Q: What does HSE give for the (100) face of FePt$_{2}$W (space group I4/mmm, no. 139) (7.5 Å film)?
A: The calculated band-gap energy is 0.00 eV.

Task: estimate the HISS result for the (101) face of CSb$_{2}$Ti$_{6}$ (space group Fm$\bar{3}$m, no. 225) (19.1 Å film).
Answer: calculated band-gap energy 0.00 eV

Q: What does GGA-PBEsol give for the (10-11) surface of BaMg2Ag2Ga2 (space group R-3m) (7.8 Å film)?
A: The calculated band-gap energy is 0.00 eV.

Task: estimate the HSE12s result for the (010) surface of Cu2GeTe3 (space group Imm2) (12.6 Å film).
Answer: calculated band-gap energy 0.00 eV

Q: What does HSE give for BrI$_{2}$Na$_{3}$ (space group Immm, no. 71)?
A: The calculated band-gap energy is 4.57 eV.

Q: What does HISS give for Pd$_{2}$S$_{3}$ (space group Pmmn, no. 59)?
A: The calculated band-gap energy is 1.65 eV.

Task: estimate the HISS result for TlNiGaF6 (space group P312).
Answer: calculated band-gap energy 6.65 eV

Task: estimate the HSE result for AgRh$_{2}$Si (space group P4/mmm, no. 123).
Answer: calculated band-gap energy 0.00 eV

As measured, bulk CaTl3 (Pm-3m) has a band gap of 0 eV (a metal, no gap).
Task: estimate the HSE result for the (111) face of CaTl$_{3}$ (space group Pm$\bar{3}$m, no. 221) (16.5 Å film).
Answer: calculated band-gap energy 0.00 eV

Task: estimate the HSE result for a (101)-oriented film of NbRh (about 11 Å thick, with V for the outermost Nb).
Answer: calculated band-gap energy 0.00 eV

Task: estimate the r²SCAN result for a (101) film of Ta2Al (about 10 Å thick, with Co for the outermost Al).
Answer: calculated band-gap energy 0.00 eV

Q: What does HSE give for the (110) face of double perovskite Ba$_{2}$CaO$_{6}$Te (5.9 Å film)?
A: The calculated band-gap energy is 3.51 eV.

Q: What does HSE give for the (100) surface of CaMgZn2Al (space group I-4m2) (6.3 Å film)?
A: The calculated band-gap energy is 0.00 eV.

Task: estimate the HSE result for the (100) face of Ag$_{2}$AuIn (space group I4/mmm, no. 139) (6.1 Å film).
Answer: calculated band-gap energy 0.00 eV

Q: What does r2SCAN+SOC give for the (001) face of Nb$_{2}$Ta (space group I4/mmm, no. 139) (4.9 Å film)?
A: The calculated band-gap energy is 0.00 eV.

Task: estimate the r2SCAN+rVV10 result for the (11$\bar{2}$0) face of As$_{2}$CoHfY (space group P6$_{3}$mc, no. 186) (8.0 Å film).
Answer: calculated band-gap energy 0.00 eV

When AgHgPS4 (Pc) is measured, the band gap is 2.63 eV (optical band gap).
Task: estimate the HSE12 result for AgHgPS$_{4}$ (space group I$\bar{4}$, no. 82).
Answer: calculated band-gap energy 2.84 eV

Task: estimate the HISS result for Ti4Cu3Ag3 (space group Amm2) (remark: not the ground state).
Answer: calculated band-gap energy 0.00 eV

Q: What does MS0 give for the (100) surface of HfRhSi (space group Pnma) (12.9 Å film)?
A: The calculated band-gap energy is 0.00 eV.

Task: estimate the DFT-LDA result for the (100) face of Ge$_{2}$SiSn$_{3}$ (space group I$\bar{4}$m2, no. 119) (6.5 Å film, hydrogen-capped).
Answer: calculated band-gap energy 1.11 eV

Q: What does DFT-LDA give for the (11$\bar{2}$0) face of In$_{2}$LaMgPd$_{4}$ (space group R$\bar{3}$m, no. 166) (9.1 Å film)?
A: The calculated band-gap energy is 0.00 eV.

Q: What does HSE give for the (11$\bar{2}$0) face of ordered Mg$_{0.25}$Cd$_{0.75}$S$_{0.25}$Te$_{0.75}$ (space group P3m1, no. 156) (6.7 Å film)?
A: The calculated band-gap energy is 2.71 eV.

Measurements on Zr0.5Ti0.5O2 (alloy, Pbcn) find a band gap of 3.65 eV (diffuse reflectance at room temperature).
Task: estimate the WC result for ordered Zr$_{0.5}$Ti$_{0.5}$O$_{2}$ (space group Pmn2$_{1}$, no. 31).
Answer: calculated band-gap energy 2.67 eV

Task: estimate the GGA-PBEsol result for HoCu2Si2 (space group I4/mmm).
Answer: calculated band-gap energy 0.00 eV

Q: What does AM05 give for SrGeF (space group C2/m)?
A: The calculated band-gap energy is 0.45 eV.

Task: estimate the GGA-PBEsol result for La3YNi14 (space group R3m).
Answer: calculated band-gap energy 0.00 eV

Task: estimate the HISS+SOC result for ZnSnAsSb (space group Cc).
Answer: calculated band-gap energy 0.59 eV

Q: What does optPBE-vdW give for IrMnRhSi (space group F$\bar{4}$3m, no. 216)?
A: The calculated band-gap energy is 0.00 eV.

Task: estimate the optB88-vdW result for the (100) surface of RbLiBr2 (space group Immm) (10.7 Å film).
Answer: calculated band-gap energy 3.71 eV

Q: What does GGA-PBEsol give for the (010) surface of Sb3Te2Se2 (space group C2/m) (10.7 Å film)?
A: The calculated band-gap energy is 0.00 eV.

Task: estimate the GAM result for the (11$\bar{2}$0) face of Ba$_{2}$CuP$_{2}$Pd (space group P$\bar{6}$m2, no. 187) (6.2 Å film).
Answer: calculated band-gap energy 0.00 eV

Q: What does HSE give for tetragonal zircon BiO$_{4}$V?
A: The calculated band-gap energy is 3.87 eV.